Q: What does r²SCAN+rVV10 give for MnPSe3 in R-3, rhombohedral?
A: The incompressibility is 30 GPa.
As measured, it has a bulk modulus of 35 GPa (powder, high-pressure XRD equation of state).

Task: estimate the r2SCAN result for Fe2Pd5Zn in Pbam, orthorhombic.
Answer: magnetic moment 0.00 μB/atom

Task: estimate the r2SCAN result for Mg3NiAl3Ge2 in P-62m, hexagonal.
Answer: C11 154 GPa, C12 49.0 GPa, C13 52.3 GPa, C33 134 GPa and C44 53.8 GPa

Q: What does r2SCAN give for Y2AgAu4Al3 in P-4m2?
A: The plasma frequency is 5.19 eV, the square root of the mean-square Fermi velocity is 6.12 ×10⁵ m/s, the interconnect figure of merit ρλ is 11.7 ×10⁻¹⁶ Ω m², the min. plasma freq. is 3.58 eV, the ħω_p (max) is 5.83 eV and the resistivity–mean free path product along the best axis is 9.26 ×10⁻¹⁶ Ω m².

Q: What does r2SCAN give for Nb4VRu5 in P4/mmm, tetragonal?
A: The mean Nb Bader volume is 13.4 Å^3, the mean V Bader volume is 9.1 Å^3 and the mean Ru Bader volume is 18.1 Å^3.

Q: What does r2SCAN give for the 193Ir Mössbauer spectrum of VIr2Zn2 in Cmmm?
A: The chemical isomer shift of Ir relative to iridium metal is 0.59 mm/s.

Task: estimate the r2SCAN result for Ba6Rh2Se in Pnnm, orthorhombic.
Answer: mean net atomic charge of Ba from Bader analysis 0.88 e, mean net atomic charge of Rh from Bader analysis -1.91 e and mean net atomic charge of Se from Bader analysis -1.48 e

Task: estimate the r²SCAN with spin–orbit coupling result for Rb3SnS3 in C2/m, monoclinic.
Answer: spin-splitting energy ΔE (VB) 0.00 meV, linear-in-k valence-band spin-splitting parameter 0.00 eV Å, spin splitting ΔCB 0.00 meV and conduction band spin splitting parameter αc 0.00 eV Å